In2Ga2P3Sb (Cm), -1.5% biaxial strain in the (010) plane by DFT (PBEsol) -> volume 24.3 Å³/atom
RaCr2Bi2 (I4/mmm, #139), under biaxial strain of +1% in the (110) plane by DFT (r2SCAN) -> volume 30.6 Å³/atom
LiAuSe (Cmcm, #63) by PET-MAD-S 1.6 (machine-learned potential) -> volume 24.8 Å³/atom
C8H18N2Te4 (C2/m), at 1 GPa by rVV10 -> volume 11.9 Å³/atom
Ti4RuFe3 (I4/mmm, #139), pressure: 8 GPa by DFT (PBEsol) -> volume 12.4 Å³/atom
Ta2WRu4Co (C2/m) by DFT (PBEsol) -> volume 14.2 Å³/atom
HfW2Si2C5 (R3m, #160) by optPBE-vdW -> volume 12.7 Å³/atom
Al2TaNbO8 (P2) by MACE-MPA-0+D3(BJ) (machine-learned potential) -> volume 10.2 Å³/atom
LuHI2 (P63/mmc) by vdW-DF -> volume 28.0 Å³/atom
MgCd3Hf4Bi4 (Amm2, #38) by DFT (PBEsol) -> volume 24.0 Å³/atom
B4NP2Sb (P3m1, #156) by PET-OMat-S (machine-learned potential) -> volume 11.9 Å³/atom
FeGaAl (I4mm, #107) by hybrid DFT (HSE06) -> volume 12.5 Å³/atom
HfPtO4 (Cmmm, #65), Cmmm starting structure by rev-vdW-DF2 -> volume 11.8 Å³/atom
SrCaAg2O4 (C2/c) by DFT (r2SCAN) -> volume 14.4 Å³/atom
Cr4CN (I-4m2, #119) by N12 -> volume 9.5 Å³/atom
In4NP2As (I-42m, #121) by GFN1-xTB (tight binding) -> volume 24.0 Å³/atom
LaSmRh4Si4 (Cmmm, #65), under biaxial strain of -0.5% in the (010) plane by CHGNet 0.3.0 (machine-learned potential) -> volume 17.3 Å³/atom
SnH2Br2 (C2/c, #15) by rVV10 -> volume 22.4 Å³/atom
Zr2HgAl (Cmmm, #65) by BEEF-vdW -> volume 20.6 Å³/atom
CdScPdNi (P4/nmm, #129) by PET-OMat-S (machine-learned potential) -> volume 16.7 Å³/atom
CB4Cl6O (R3m, #160), pressure: 1.5 GPa by rev-vdW-DF2 -> volume 19.0 Å³/atom; vs measured: CB4Cl6O (R3m) at ambient pressure: volume = 22.69 Å³/atom (292 K, diffraction)
Ca2OPo (P4/nmm, #129) by DFT (PBEsol) -> volume 23.3 Å³/atom
K2LiTiCl6 (P-3m1, #164) by hybrid DFT (HSE06) -> volume 26.1 Å³/atom
U4B3C5 (Pmm2), +2.4% uniaxial strain along [100] by DFT (r2SCAN) -> volume 11.7 Å³/atom
cubic BaNbO3, under biaxial strain of -2% in the (110) plane by rMS-RPBEl -> volume 13.7 Å³/atom; vs measured: unstrained BaNbO3 (Pm-3m): volume = 13.18 Å³/atom (diffraction)
Lu2IrCo (P4/mmm, #123) by revTPSS (remark: doubtful: the cell may not be fully relaxed) -> volume 16.2 Å³/atom
HfSnO4 (Cmmm, #65) by DFT (PBEsol) -> volume 12.3 Å³/atom
Hf3NbC2Si2 (P-6m2, #187) by PET-MAD-S 1.6 (machine-learned potential) -> volume 15.1 Å³/atom
Pt3IrGe4 (C2/m, #12) by DFT (r2SCAN) -> volume 16.6 Å³/atom
Nb6C5N (P-31m, #162) by PET-OMAD-S (machine-learned potential) -> volume 10.9 Å³/atom
NaFeBi2O6 (R3, #146) by DFT (PBEsol) -> volume 13.5 Å³/atom
W2TiS5Te (Cm, #8) by r2SCAN+D3(BJ) -> volume 19.8 Å³/atom